Simulation summary

[HSE06] rhombohedral Cd1 Pb3 S4 in R3̄m, (112̄0) surface plane, 4.1 Å slab: EA = 2.74 eV
[HSE06@PBE] orthorhombic Hf1 O2 in Pbca, (001) surface plane, 15.1 Å slab: EA = 3.31 eV; vs experiment: Hf1 O2 (phase not stated): electron affinity 2.5 eV
[PBE0@PBE] Al1 N1, (101̄0) surface plane, 10.8 Å slab: EA = 2.31 eV; vs experiment: Al1 N1 (P63mc): electron affinity 1.9 eV
[revPBE+D3(BJ)] orthorhombic Cd1 Hg2 Te3 in Imm2, (010) surface plane, 6.9 Å slab: EA = 3.50 eV
[LDA] 2H-WS2 in P63/mmc, sheet, 3 layers: EA = 4.35 eV; vs experiment: WS2 (R3m): electron affinity 3.62 eV (film, 1 layer, inverse photoemission with UPS)
[LDA] monoclinic Al1 B1 N2 in Cm, (010) surface plane, 8.1 Å slab: EA = 2.91 eV
[HSE03] orthorhombic As3 Ga2 In1 in Imm2, (010) surface plane, 18.7 Å slab: EA = 4.02 eV
[PBEsol] rhombohedral Ge1 S1 Sn1 Te1 in R3m, (112̄0) surface plane, 4.2 Å slab: EA = 3.85 eV